compound  space group  theory  remark  result  measured
Ti$_{2}$TcO$_{6}$  C2/m  DFT-HSE06  -  theoretical least direct gap 2.54 eV  -
CaBi$_{2}$SnO$_{8}$  C2/m  DFT-HSE06  -  theoretical least direct gap 1.17 eV  -
AcInSe$_{2}$  I4$_{1}$/amd  DFT-HSE06  -  theoretical least direct gap 1.23 eV  -
Ba$_{2}$ZrPoO$_{6}$  Fm$\bar{3}$m  DFT-HSE06  -  theoretical least direct gap 3.99 eV  -
Ag$_{2}$MoO$_{5}$  I4$_{1}$/a  r2SCAN+U  -  theoretical least direct gap 0.29 eV  -
BaYO4B  Amm2, No. 38  DFT-HSE06  -  theoretical least direct gap 5.43 eV; density 4.92 g/cm³  -
GeO$_{2}$  C2/m  DFT-HSE06  -  theoretical least direct gap 4.14 eV; density 6.07 g/cm³; energy above competing phases 25 meV/atom  GeO2 (rutile, P42/mnm): band gap = 4.68 eV (10 K, optical absorption); GeO2 (tetragonal, P42/mnm): density = 6.3 g/cm³
PrB2O4Cl  P21  DFT-HSE06  4f levels left out  theoretical least direct gap 6.29 eV  -
SrLuMgZr$_{2}$N$_{5}$  R3m  DFT-HSE06  -  theoretical least direct gap 2.15 eV  -
HfWO$_{5}$  P$\bar{1}$  HSE06+D3  -  theoretical least direct gap 3.39 eV; density 8.77 g/cm³  -
CdNiO$_{2}$  R$\bar{3}$m  r2SCAN+U  -  theoretical least direct gap 1.09 eV  -
CaMoN$_{3}$  C2/m  DFT-HSE06  -  theoretical least direct gap 1.76 eV  -